According to DFT (LDA), a CaZnGe(10-10) slab [P-62m, hexagonal] (6.0 Å film) has a WF of 3.1 eV.
According to DFT-PBEsol, Sc5Ni4Zn [P4/mmm] (remark: without LO-TO splitting) has a top zone-centre optical mode of 295 cm^-1.
According to DFT-PBEsol, Ag2BiO3 [Pnn2] has a ΔE_f of -0.6 eV/atom.
According to r²SCAN+D3(BJ)-ATM, the Re_{Al} defect in A15 V3Al (1 in 8) has a substitutional energy of -0.8 eV.
According to DFT-HSE06, a CoAs2O6(10-11) slab [P-31m, trigonal] (9.1 Å film) (remark: not the ground state) has a computed VBM–CBM gap of 3.7 eV.
Experimentally, CaMoO4 (I41/a) has a volume of 12.99 Å³/atom (298 K, diffraction). At the WC level, CaMoO4 [P4/nbm] shows a cell volume per atom of 13 Å³ per atom.
According to DFT-r2SCAN, SrCoGe2 [R-3m, rhombohedral] has a cell volume per atom of 20 Å³ per atom.
At the SevenNet-0 (machine-learned potential) level, Tl6Cd2BiSb [Pm, monoclinic] (remark: doubtful: it relaxed to a cell whose proportions differ from the given one's by over 8%) shows a cell volume per atom of 30 Å³ per atom.
According to DFT (LDA), a neutral Cl-on-Au antisite in Rb2CuAuCl6 [I4/mmm] (40-atom cell) (remark: doubtful: the moment doesn't fit the electron count, so bands are partly filled on this k-mesh) has a net spin magnetization integrated over the cell of 0.504 Bohr magnetons and a highest spin magnetic moment among all atomic sites of 0.103 Bohr magnetons.
According to PET-OMAD-S (machine-learned potential), an ordered Ga0.5Al0.5As0.5Sb0.5(010) slab [Pmm2, orthorhombic] (10.5 Å film) has a surface formation energy of 0.6 J m⁻².
At the WC level, the As_{N} defect (site 2 of 2) in beta-Ge3N4 (1 in 24) shows a computed maximum gap around the Fermi energy of 0.979 eV and a computed energy gap between occupied and unoccupied states of 0.652 eV.
At the DFT (LDA) level, the (11-20) surface of Zr3MoAl2N2 [P3m1] (4.8 Å film) shows a WF of 3.6 eV.
At the HSE12s level, a Pt3Ag7(110) slab [Pmm2, orthorhombic] (9.2 Å film) (remark: doubtful) shows an electronic DOS in a window of about ±0.2 eV centered on the Fermi energy of 0.276 states/eV per atom.
At the DFT-PBEsol level, Ba2HgPSb [P21/m] shows a frequency of the lowest Γ-point optical mode (negative values denote imaginary frequencies) of 34.61 cm^-1.
At the DFT (LDA) level, SrZnO2 [P3121, trigonal] shows a harmonic mean of the directional hole effective masses of 2.897 m_e.
At the DFT-HSE06 level, Ti2RhSi2 [C2/m, monoclinic] shows an electronic DOS in a window of about ±0.2 eV centered on the Fermi energy of 0.434 states/eV per atom.
At the DFT-PBEsol level, the Ag_{Si} defect in β-Sr2SiO4 [P21/c, monoclinic] (1 in 4) shows a net spin magnetization integrated over the cell of 3 Bohr magnetons and a highest spin magnetic moment among all atomic sites of 0.641 Bohr magnetons.
At the HSEsol level, VZnCd2Ga3 [C2/m, monoclinic] shows a bulk modulus B_0 of 98 GPa.
At the DFT-r2SCAN level, the Hf_{Mg} defect (11-fold site) in β′-Mg9Si5 (1 in 18) shows an electronic DOS in a window of about ±0.4 eV centered on the Fermi energy of 0.235 states/eV per atom.
According to DFT-PBEsol, the C_{B} defect in Ba2Pd6BAs [R-3m, rhombohedral] (1 in 4) has a substitutional energy of 1.5 eV.
According to vdW-DF-cx, the Bi_{Si} defect in ZnTiSiO5 [Cc, monoclinic] (1 in 4) has a net spin magnetization integrated over the cell of 1 Bohr magnetons and a highest spin magnetic moment among all atomic sites of 0.195 Bohr magnetons.
At the DFT-r2SCAN level, the Se_{S} defect in ZrPS [C2/m, monoclinic] (1 in 10) shows an electronic DOS in a window of about ±0.4 eV centered on the Fermi energy of 0.167 states/eV per atom.
According to WC, the V_{Zr}^{×} defect (site 2 of 2) in Zr2TiSiO8 [Cmm2, orthorhombic] (48-atom cell, from the pure elements) (remark: doubtful: it includes the strain energy of another functional's geometry) has a defect formation enthalpy ΔH_f of 14.9 eV.
According to DFT-HSE06, the Na_{In} defect in CrVO4-type InVO4 (1 in 6) has a substitutional energy of 4.7 eV.